Simulation summary

crystal & space group & case & theory & remark & result & observed \\
\hline
Y8Sb3PTe4 & R-3m & neutral Sb vacancy, 32-atom cell & DFT (PBEsol) & - & DOS within ~0.4 eV of E_F 0.443 states/eV per atom & - \\
Ruddlesden–Popper Sr3Ti2O7 & - & Mn_Ti, 1 in every 8 substituted & DD-r2SCANH & - & theoretical maximum gap around the Fermi energy 3.595 eV; theoretical energy of the lowest unoccupied state relative to the highest occupied state 3.595 eV; total spin magnetic moment of the cell 3 μB; largest local spin magnetic moment μ_spin 2.753 μB & undoped Sr3Ti2O7 (I4/mmm): band gap = 3.14 eV (powder, UV-visible diffuse reflectance) \\
ordered Si2.5Sn1.5C & No. 8 & neutral Sn_Si (next to 3 Si and 1 Sn), vs. pure elements, 30 atoms/cell & PET-OMAD-S (machine-learned potential) & - & formation energy E_f 0.4 eV & - \\
RbKNaSb & No. 164 & (10-10) face, d_slab = 14.6 Å & hybrid DFT (HSE06) & - & ionization energy 2.4 eV & - \\
GdAlO3 perovskite & - & Cd_Al, x_Cd = 25% & DFT (PBEsol) & doubtful: the run may have ended in a false, metastable or unconverged electronic or spin state & theoretical maximum gap around the Fermi energy 3.083 eV & undoped GdAlO3 (Pnma): optical gap = 7.08 eV (host exciton energy) \\
SrAg2S2 & No. 141 & neutral V_Ag, vs. pure elements, 30 atoms/cell & r2SCAN+D3(BJ) & - & formation energy E_f 1.2 eV & - \\
ordered Cd0.5Zn0.5S0.5Se0.5 & No. 6 & (010) face, d_slab = 10.1 Å & DFT (r2SCAN) & - & theoretical lowest direct band-gap energy E_dir 2.218 eV & Cd0.5Zn0.5S0.5Se0.5 (wurtzite, P63mc): band gap = 2.43 eV (film, 300 K, optical transmission) \\
Ca4TiN4 & No. 2 & Ta_Ti, 1 in every 4 substituted & hybrid DFT (HSE06) & doubtful: it includes the strain energy of another functional's geometry & ΔE_sub 0.9 eV & - \\
Y2ZnAl & P4/mmm & (110) surface, 5.0 Å film & HSE12+SOC & doubtful & DOS within ~0.2 eV of E_F 0.715 states/eV per atom & - \\
B3N2P & No. 119 & (100) face, d_slab = 6.9 Å & hybrid DFT (HSE06) & - & theoretical lowest direct band-gap energy E_dir 1.622 eV & - \\
SnPb2P2Se6 & No. 143 & - & DFT (PBEsol) & doubtful & mean electronic dielectric constant ε_∞ 14.22; n_avg (long-wavelength limit, mean over directions) 3.771 & - \\
AuAg2 & No. 71 & (100) face, d_slab = 10.0 Å & DFT (PBEsol) & - & workfunction 4.6 eV & - \\
Sr4N2FBr & No. 12 & - & B3PW91 & - & theoretical E_g 3.1 eV & - \\
Ca2PdAu & Fm-3m & - & PET-OMAD-S (machine-learned potential) & - & average volume per atom 22 Å^3/atom & - \\
Co2AlSi2 & No. 164 & - & hybrid DFT (HSE06) & - & DOS within ~0.4 eV of E_F 0.230 states/eV per atom & - \\
Sc4InC2S & No. 187 & (11-20) face, d_slab = 6.7 Å & DFT (LDA) & doubtful: it includes the strain energy of another functional's geometry & γ_surf 1.7 J/m² & - \\